r2SCAN meta-GGA predicts that Cs$_2$Ni$_3$S$_4$ (space group No. 69) has a magnetic moment per atom of 0.0 μ_B/atom.

r2SCAN, from the Fermi surface predicts that CaY$_3$ScSi$_3$ (space group No. 162) has an average Drude plasma frequency of 1.08 eV.

Boltzmann equation in PET-MAD (on a structure that the potential relaxed and DFT didn't) gives RaNiO$_2$ (space group No. 63) (temperature: 300) an average lattice thermal conductivity at 300 K from the Boltzmann transport equation with a machine-learned potential of 3.80 W/mK, a highest principal lattice thermal conductivity at 300 K from the Peierls–Boltzmann equation with a machine-learned force field of 8.90 W/mK, a Boltzmann-transport lattice thermal conductivity κ$_l$ along the poorest-conducting direction at 300 K from a machine-learned force field of 1.20 W/mK, a ratio of maximum to minimum directional lattice thermal conductivity at 300 K from the Boltzmann transport equation with a machine learning interatomic potential of 7.36, a direction-averaged LTC in the isotopically pure limit at 300 K (MLP-based phonon BTE) of 3.90 W/mK and a mean ratio of phonon linewidth to phonon frequency at 300 K from the Boltzmann equation with MLIP force constants of 3.2 %.

derived from a calculation of effective masses (r2SCAN on HSE06+D3's structure, without spin-orbit coupling) gives SnS (space group Pnma) an average in-plane hole effective mass (r2SCAN) of 0.22 m_e.

r2SCAN+rVV10 predicts that rubidium thiocyanate (space group No. 57) has a mass density of 2.64 g/cm3, an energy above the convex hull of competing phases of 12 meV atom⁻¹ and a cohesive energy of 4.64 eV atom⁻¹.

r2SCAN, for the best-conducting or the mean polarisation predicts that half-Heusler MgPdSb has a lowest plasmon energy for the most conductive or the average polarisation of 2.14 eV.

r2SCAN meta-GGA gives Sm3SbO7 (space group Amm2) a static dielectric constant κ of 20.

r2SCAN, of the electrons alone, at long wavelengths predicts that rubidium hexafluorohafnate (space group No. 164) has an index of refraction of 1.460 and an optical anisotropy Δn of 0.016.

Boltzmann equation in PET-MAD, on a structure that the potential relaxed and DFT didn't predicts that BiAuO$_3$ (space group No. 62) (temperature: 300) has an average lattice thermal conductivity at 300 K from the Boltzmann transport equation with a machine-learned potential of 3.72 W/mK, a highest principal lattice thermal conductivity at 300 K from the Peierls–Boltzmann equation with a machine-learned force field of 5.56 W/mK, a Boltzmann-transport lattice thermal conductivity κ$_l$ along the poorest-conducting direction at 300 K from a machine-learned force field of 2.41 W/mK, a ratio of maximum to minimum directional lattice thermal conductivity at 300 K from the Boltzmann transport equation with a machine learning interatomic potential of 2.31, a direction-averaged LTC in the isotopically pure limit at 300 K (MLP-based phonon BTE) of 3.72 W/mK and a mean ratio of phonon linewidth to phonon frequency at 300 K from the Boltzmann equation with MLIP force constants of 2.1 %.

r2SCAN meta-GGA predicts that TaSbO$_4$ (space group No. 2) has a volume of 14 Å³ per atom. When TaSbO4 (Pnna) is measured, the volume is 13.37 Å³/atom (diffraction).

PBEsol, at 300 K with vibrations gives ZrCuSiP (space group P4/nmm) a vibrationally corrected PBEsol equilibrium volume at 300 K of 14.97 Å³ per atom.

r2SCAN meta-GGA gives germanium carbide (space group No. 166) a calculated band gap E$_g$ of 0.7 eV.

r2SCAN with independent particles and HSE06's gap, where absorption reaches 1 per μm predicts that Y$_2$TiSiO$_7$ (space group No. 8) (gap: HSE06, wavelength: 589, thickness: 500) (remark: by direct transitions alone, 0.12 eV above the indirect gap) has an optical absorption edge taken at α = 1 μm⁻¹ of 6.28 eV.

DFT (PBEsol) predicts that La2AlSi (space group Amm2) has a volume of 26 Å³ per atom.

BEEF-vdW gives Tl$_3$CuO$_2$ (space group No. 15) a mass density of 7.96 g/cm3.

DFT (PBEsol) gives BaB$_2$C$_4$ (space group No. 40) a full-QHA α$_V$/3 at 300 K (PBEsol) of 3.9 ×10⁻⁶ K⁻¹, a PBEsol thermal expansion mode cancellation ratio −α$_{neg}$/α$_{pos}$ at 300 K of 0.0 % and a PBEsol thermal pressure slope ΔP$_{th}$/ΔT in the range 300–1000 K of 1.59 MPa/K.